Task: estimate the r2SCAN, harmonic result for Ca2BiScO6 (space group P21/c).
Answer: lowest optical phonon at Γ (negative if imaginary) by r2SCAN 86 cm⁻¹, highest phonon at Γ without the LO shift by r2SCAN 678 cm⁻¹, lowest phonon among the waves that double the cell (negative if imaginary) by r2SCAN 67 cm⁻¹, most imaginary phonon (negative, or 0 if there is none) by r2SCAN 0 cm⁻¹, top of the phonon spectrum by r2SCAN 686 cm⁻¹ and mean phonon frequency by r2SCAN 320 cm⁻¹

Q: What does DFT (r2SCAN) give for ZnGa2SnP4 (space group I-42m)?
A: The lattice thermal conductivity along a at 300 K by the Boltzmann equation in r2SCAN is 51.65 W/(m K), the lattice thermal conductivity along b at 300 K by the Boltzmann equation in r2SCAN is 51.65 W/(m K), the lattice thermal conductivity along c at 300 K by the Boltzmann equation in r2SCAN is 48.95 W/(m K), the free path beyond which half of the heat is carried at 300 K by the Boltzmann equation in r2SCAN is 554.7 nm, the mean lattice thermal conductivity with one isotope of each element at 300 K by the Boltzmann equation in r2SCAN is 57.94 W/(m K) and the share of the heat-carrying phonons' scattering that is by four-phonon collisions at 300 K by the Boltzmann equation in r2SCAN is 13.1 %.

Q: What does perturbation theory (r2SCAN) give for AgCd2InS4 (space group Cm)?
A: The electronic permittivity, as AMSET was given it is 6.1.

Q: What does r2SCAN+rVV10 give for Zn3Sb2O8 (space group P21/c)?
A: The net moment is 0.00 μB/atom.

Q: What does DFT (r2SCAN) give for Sc3Hf4N8 (space group C2/m)?
A: The shear modulus is 168 GPa and the Young's modulus is 403 GPa.

Q: What does DFT (r2SCAN) give for the (11-20) surface of ZnTiN2 (space group P3m1)?
A: The surface energy is 1.53 J/m2.

Q: What does DFT (r2SCAN) give for the Mn5Ga3 (11-22) surface (space group P63/mcm)?
A: The work function is 4.28 eV.

Task: estimate the hybrid DFT (HSE06) result for BeGeSbP (space group Cc).
Answer: theoretical least direct gap 1.18 eV

Task: estimate the r2SCAN+U result for the (10-17) surface of ZnMnTi2O6 (space group R3).
Answer: surface energy 0.95 J/m2

Task: estimate the DFT (r2SCAN) result for AgZn2GaS4 (space group Pmn21).
Answer: energy of formation -0.80 eV/atom

Task: estimate the DFT (r2SCAN) result for Pd4Sn (space group I4/m).
Answer: root-mean-square Fermi velocity 7.05 10⁵ m/s, plasma frequency along a 6.03 eV, plasma frequency along b 6.03 eV and plasma frequency along c 5.82 eV

Task: estimate the DFT (r2SCAN) result for the Dy2Ni2Cd3 (061) surface (space group Cmmm) (without spin polarization).
Answer: work function 3.59 eV

Q: What does DFT (r2SCAN) give for the Cu(NH3)Cl (110) surface (space group I213)?
A: The ionization energy is 4.47 eV.

Q: What does r2SCAN+rVV10 give for Ta3Te4 (space group P63/m)?
A: The energy of formation is -0.35 eV/atom.

Task: estimate the DFT (r2SCAN) result for Zr2PbN (space group P63/mmc).
Answer: density 9.36 g/cm³, energy above competing phases 44 meV/atom, cohesive energy 5.84 eV/atom and states at Fermi level 0.46 per eV per atom

Q: What does Boltzmann equation in r2SCAN give for scheelite-type strontium molybdate?
A: The share of the lattice thermal conductivity that is tunnelling between modes at 300 K by the Boltzmann equation in r2SCAN is 7.44 %, the ratio of the best direction's lattice thermal conductivity to the worst's at 300 K by the Boltzmann equation in r2SCAN is 1.17, the lattice thermal conductivity in r2SCAN at 300 K in the worst direction is 3.32 W/(m K), the mean width of the phonons, as a share of their frequency, at 300 K by the Boltzmann equation in r2SCAN is 2.12 % and the mean lattice thermal conductivity at 300 K by the Boltzmann equation in r2SCAN is 3.70 W/(m K).
When it is measured, the thermal conductivity is 4.04 W/(m K) (in the basal plane, 295 K, quoted from Flournoy and Brixner 1965).